1. Ca3AsP (space group R-3): HSE06 computed bandgap energy 2.04 eV
2. Mg2TaN3 (space group C2/m): HSE06 computed bandgap energy 2.15 eV
3. 3R-ZrCl2: HSE06 computed bandgap energy 1.39 eV
4. ScTaC2 (space group Fd-3m): r2SCAN computed bandgap energy 0.00 eV
5. RaTe3 (space group P-421m): HSE06 computed bandgap energy 1.60 eV
6. Ruddlesden-Popper Ca3Ti2O7: DD-r2SCANH computed bandgap energy 4.70 eV [experimental value: band gap = 3.94 eV (single crystal, 300 K, optical absorption)]
7. TlPN2 (space group I-42d): r2SCAN+rVV10 computed bandgap energy 1.62 eV
8. CaGe3HCl5 (space group P3m1): vdW-DF-cx computed bandgap energy 0.96 eV
9. cubic CsK2Sb: HSE06 computed bandgap energy 1.77 eV [experimental value: band gap = 1.0 eV (cubic, AlCu2Mn type, p-type)]
10. Li4CuCl3 (space group Pm-3m), start: r²SCAN: GW (G0W0@r2SCAN) computed bandgap energy 4.43 eV
11. TlICl (space group I4/mmm): HSE06 computed bandgap energy 2.44 eV
12. defect chalcopyrite HgIn2Se4: G0W0 with spin-orbit coupling computed bandgap energy 1.55 eV [experimental value: band gap = 1.58 eV (experimental column of Table 2)]
13. RhSbAs (space group P21/c): HSE06 computed bandgap energy 0.59 eV [experimental value: band gap = 0.4 eV (ceramic, 300 to 500 K, thermal gap, approximate, resistivity vs temperature)]
14. TiNF (space group Pbcm): HSE06 computed bandgap energy 2.19 eV
15. Sn2SeBr2 (space group C2/m): HSE06 computed bandgap energy 1.50 eV
16. HfZrPdN (space group Cmcm): r2SCAN computed bandgap energy 0.00 eV